First-principles data

When Al7P5Sb2 [R3m] is calculated with MS0 (remark: doubtful: it includes the strain energy of another functional's geometry), the formation energy is -0.58 eV per atom.
We ran r2SCAN meta-GGA on Ag2Ca2SeTeF2 [P4mm] and found that its lowest optical phonon at the zone centre (negative if imaginary) is 44.70 cm⁻¹, its mean electronic relative permittivity is 5.797 and its long-wavelength refractive index (mean over directions) is 2.408.
We ran sX-LDA on rhombohedral Bi2Se3 [R-3m] (-1.2% uniaxial strain along [11-20]) and found that its computed band gap is 0.65 eV. In experiments on Bi2Se3 (layered, ambient-pressure phase, R-3m), the band gap is 0.16 eV (optical).
We ran PBEsol+SOC on MoVS2Se2 [P3m1] (at 2 GPa) and found that its magnetic moment is 0.12 μB per atom.
When AlYAg [P63/mmc] is calculated with HSE06 hybrid DFT, the bulk modulus is 75 GPa.
When HgNa2Te2 [I4/mmm] is calculated with PBEsol+D3(BJ), the volume is 33.0 Å³ per atom.
When Sr6As3I2Cl [C2/m] is calculated with MACE-MPA-0 (machine-learned potential), the transverse speed of sound in a polycrystal is 1.993 km/s and the elastic Debye temperature is 201.1 K.
We ran BEEF-vdW on PbCd3STe3 [P3m1] and found that its computed band gap is 0.47 eV.
We ran r2SCAN meta-GGA on RbH (rubidium hydride) [P63/mmc] and found that its lowest optical phonon at the zone centre (negative if imaginary) is 54.18 cm⁻¹, its mean electronic relative permittivity is 2.666, its long-wavelength refractive index (mean over directions) is 1.633 and its birefringence (extraordinary less ordinary index) is 0.014.
When MoIrPt [I4mm] is calculated with DFT-LDA, the volume is 14.6 Å³ per atom.
We ran PBEsol+D3 on SrBaO4 [Cmmm] and found that its volume is 14.9 Å³ per atom.
When AuIr2Sc4 [R-3m] is calculated with HSE06 hybrid DFT, the formation energy is -0.97 eV per atom.
We ran DSH on CsCaSbBr6 [P312] and found that its computed band gap is 5.24 eV.
When Mg2Ag4Si2SeS7 [Pm] is calculated with r2SCAN meta-GGA, the formation energy is -0.77 eV per atom.
When AlCu2Ca [R-3m] is calculated with r2SCAN meta-GGA, the lattice constant a is 4.223 Å, the lattice constant c is 14.96 Å, the density is 4.186 g/cm³ and the mean distance to the nearest neighbour is 2.562 Å.
When IrRu [Pm-3m] is calculated with DFT (PBEsol), the formation energy is 0.65 eV per atom.
When VTa2 [P4/nmm] is calculated with HSE06 hybrid DFT, the density of states within about 0.2 eV of the Fermi level is 1.030 states/eV per atom.
We ran evGW@r²SCAN on half-Heusler SnPdZr and found that its computed smallest direct gap is 1.742 eV.
When SrCoF6 [R-3m] (+2.25% uniaxial strain along [1-100], other dimensions held) is calculated with DFT (PBEsol) (remark: doubtful; without LO-TO splitting), the highest zone-center phonon is 610 cm⁻¹.
We ran r2SCAN meta-GGA on In7P2As5 [R3m] (remark: doubtful: the gap is so narrow that the bands may be inverted) and found that its hole mass (harmonic mean over directions) is 0.062 m_e.
We ran HSE06+BSE on rutile MgF2 [P42/mnm] and found that its binding energy of the lowest direct exciton is 1.746 eV, its energy of the lowest bright exciton is 8.100 eV and its refractive index at 589 nm with excitons is 1.438. As measured, MgF2 (P42/mnm) has a refractive index of 1.39 (at 633 nm).
When Mg4CsP2As [P4/mmm] is calculated with LAK, the formation energy is -0.76 eV per atom.
When SnGeSi3 [R3m] is calculated with PET-MAD-S 1.6 (machine-learned potential) (remark: without LO-TO splitting), the highest zone-center phonon is 475 cm⁻¹.
We ran DFT (PBEsol) on Gd2Si2O7 (gadolinium disilicate) [C2/m] and found that its formation energy is -3.25 eV per atom.